DFT results

Crystal, Symmetry, System, Functional, Remark, Result, experimental value
CaCo2SiGa, I4mm, -, HISS, -, lowest zone-center optical phonon frequency (negative if imaginary) 185.4 1/cm, -
barium carbonate, R3m, (0001)-plane biaxial strain: +1%, HSE06, -, a-axis lattice constant 5.389 angstrom; cell parameter along the c axis 9.152 angstrom; mass per unit volume 4.271 g/cm^3; average nearest-neighbor distance 1.577 angstrom; shortest Ba nearest-neighbour distance 2.736 angstrom; distance from barium to the furthest atom in its first coordination sphere 2.891 angstrom, "unstrained BaCO3 (γ (orthorhombic), Pnma): density = 4.28 g/cm³"
BaIn5, P6/mmm, -, r2SCAN, -, computed bandgap energy 0.00 eV, -
ordered Pd3Te1.5Se0.5, R3, -, rev-vdW-DF2, -, N(E) within ~0.2 eV of E_F 0.339 states/eV per atom, -
Cd3ZnO4, Pm, +1.8% shear strain between [001] and [010], HSE06, -, computed direct band gap 1.075 eV, "unstrained Cd3ZnO4 (alloy, Fm-3m): optical gap = 2.8 eV"
calcium cyanamide, P63/mmc, -, HSE06, -, computed direct band gap 4.806 eV, -
PtMnTe4, P2/m, -, LDA, not the ground state, N(E) within ~0.2 eV of E_F 0.551 states/eV per atom; degree of spin polarisation around E_F -44.78 %; maximum spin magnetic moment on a single atom 2.139 μ_B, -
brownmillerite-type Sr2In2O5, -, (100)-plane biaxial strain: +2.4%, r2SCAN, -, cell volume per atom 16.0 Å^3/atom, unstrained Sr2In2O5 (Ima2): volume = 15.46 Å³/atom (diffraction)
Al3TiRh4, P4/mmm, -, WC, -, N(E) within ~0.2 eV of E_F 0.543 states/eV per atom, -
CsNa2Sb, Fm-3m, -, AM05, -, cell volume per atom 32.5 Å^3/atom, -
Mn2NiPt9, P-3m1, "+2.4% biaxial strain in (0001), no Poisson relaxation", PBEsol, -, N(E) within ~0.4 eV of E_F 1.131 states/eV per atom; degree of spin polarisation around E_F -2.28 %; maximum spin magnetic moment on a single atom 3.829 μ_B; E_strained − E_unstrained 28.00 meV atom⁻¹; avg. in-plane stress (+ = tension) 12.08 GPa, -
Mg3SSeTe, Cm, -, HISS+SOC, -, cell volume per atom 27.0 Å^3/atom, -
KSrNb2O6, P4/mmm, -, PBEsol, -, room-temperature resistivity 12.3 μΩ cm, -
Ag2TeI6, P-31m, -, r²SCAN+D3(BJ), -, lowest zone-center optical phonon frequency (negative if imaginary) 18.02 1/cm, -
MnBi2, Pnnm, -, PBEsol+DMFT, not the ground state, max. long-lived d moment (PM state) 3.044 μ_B; largest instantaneous d-electron local moment 3.276 μ_B, -
Al2AgCu5, P4/mmm, -, EAM (force field), -, cell volume per atom 14.0 Å^3/atom, -
FeCd2Ag, P4/mmm, (001)-plane biaxial strain: +3%, r2SCAN, -, N(E) within ~0.2 eV of E_F 0.458 states/eV per atom; mean Fermi velocity ⟨v_F⟩ 6.538 10⁵ m/s; degree of spin polarisation around E_F -39.60 %; maximum spin magnetic moment on a single atom 3.053 μ_B; E_strained − E_unstrained 3.675 meV atom⁻¹; avg. in-plane stress (+ = tension) 1.541 GPa, -
WVN, P2/m, -, rVV10, -, N(E) within ~0.2 eV of E_F 0.526 states/eV per atom, -
lithium hexafluorotitanate, P-31m, -, r²SCAN+D3(BJ), -, hole effective mass m_h* harmonically averaged over directions 2.148 m₀, -
ordered Zr0.5Ti0.5SnC2, P3m1, -, optPBE-vdW, -, electron effective mass 0.51 m₀, -
Ti2Ir2Rh3Pt, Fmmm, -, r2SCAN, -, formation energy from the elements -0.77 eV per atom, -
MgZrIrCo, F-43m, -, HISS, -, lowest zone-center optical phonon frequency (negative if imaginary) 197.7 1/cm, -
Ba2NCl, R-3m, -, PET-OMat-S+D3(BJ) (machine-learned potential), -, formation energy from the elements -1.53 eV per atom, -
SrZrRh2, P4/mmm, -, PET-OMat-S (machine-learned potential), -, lowest zone-center optical phonon frequency (negative if imaginary) 78.96 1/cm, -